monoclinic BiSbTe3 [Cm, no. 8] | r²SCAN+D3(BJ) (remark: doubtful: the average over energy may be far from the value at the Fermi level itself, and can even change the other way) | near-Fermi-level density of states (DOS, window half-width ≈ 0.4 eV): 0.055 states/eV per atom
tetragonal Sr2CaAsBr3 [P4/mmm, no. 123] | r²SCAN | polycrystalline transverse sound velocity: 2.416 km/s | Debye temperature (elastic): 247.5 K
tetragonal CaPbHfTiO6 [I-4, no. 82] | PBE | crystal density: 7.396 g/cm^3 | average distance from each atom to its closest neighbor: 2.108 angstrom | a: 5.610 angstrom | c lattice constant: 8.126 angstrom | mean Ti–neighbor distance (6 nearest neighbors): 1.984 angstrom | mean Hf–neighbor distance (6 nearest neighbors): 2.082 angstrom
FeB4 [Pnnm] | PBEsol | a: 4.469 angstrom | b: 5.264 angstrom | c lattice constant: 2.992 angstrom | crystal density: 4.676 g/cm^3 | average distance from each atom to its closest neighbor: 1.758 angstrom | shortest nearest-neighbor distance: 1.700 angstrom [experimental value: a = 4.579, b = 5.298, c = 2.999 Å (orthorhombic Pnnm, single crystal X-ray diffraction, on the paper's own axes)]
rutile tin(IV) oxide [P42/mnm, no. 136], V_O^{0}, 24-atom cell, Sn-rich | SCAN (remark: doubtful: it includes the strain energy of another functional's geometry) | formation enthalpy: 1.85 eV
HfZr3O8 [Pmm2], neutral Hf-on-Zr antisite (site 1 of 2), 24-atom cell | HSE06@PBE | computed max. energy gap near EF: 6.226 eV | computed E_gap (HOMO-LUMO): 6.226 eV
cubic zirconium(IV) silicate [F-43m, no. 216], B_Si, 1 in 4 | PBEsol | a: 8.149 angstrom | average nearest-neighbor distance at the 4-coordinate dopant site: 1.462 angstrom | volumetric strain based on volume per atom: -3.689 %
monoclinic SiC3 [Cc, no. 9] | PBEsol (remark: doubtful: it includes the strain energy of another functional's geometry) | ΔH_mix from the Ia-3 end members Si and C: 62.61 meV/atom
monoclinic TaV2Nb3C6 [C2/m, no. 12] | PET-OMAD-S (machine-learned potential) | polycrystalline transverse sound velocity: 4.286 km/s | Debye temperature (elastic): 651.9 K
tetragonal tungsten(VI) sulfide [P4/ncc, no. 130] | HSE06@PBE | computed VBM–CBM gap: 1.39 eV
orthorhombic indium monobromide [Cmcm, no. 63], S_Br, 1 in 12 | PET-OMat-S (machine-learned potential) (remark: doubtful: it includes the strain energy of another functional's geometry) | substitution energy E_sub: 1.26 eV
tetragonal tungstic oxide(1 0 0) slab [P4/ncc, no. 130], 13.1 Å film | r²SCAN | ionization potential (IP): 8.98 eV
trigonal Ge3Si3C2(11-20) slab [P3m1, no. 156], 6.7 Å film | PBEsol | average distance from each atom to its closest neighbor: 2.038 angstrom | slab thickness between the outermost nuclei: 6.497 angstrom | shortest nearest-neighbor distance: 1.819 angstrom
CdSbSe3 [C2/m], sheet, 2 layers | PBE+D4 (remark: doubtful: the cells may differ in a second way, such as a distortion that only some of them made, so their differences needn't come from the stated change) | ionization potential (IP): 5.78 eV
zircon-type hafnium(IV) silicate | PBE | a: 6.646 angstrom | c lattice constant: 6.014 angstrom | crystal density: 6.766 g/cm^3 | average distance from each atom to its closest neighbor: 1.722 angstrom | mean Si–neighbor distance (4 nearest neighbors): 1.638 angstrom [experimental value: a = 6.572, c = 5.963 Å (zircon), density = 7 g/cm³ (tetragonal, 298 K)]
TiIrSi [Pnma], (010) surface, 5.8 Å film | PET-MAD-S 1.6 (machine-learned potential) | E_surf: 2.66 J m-2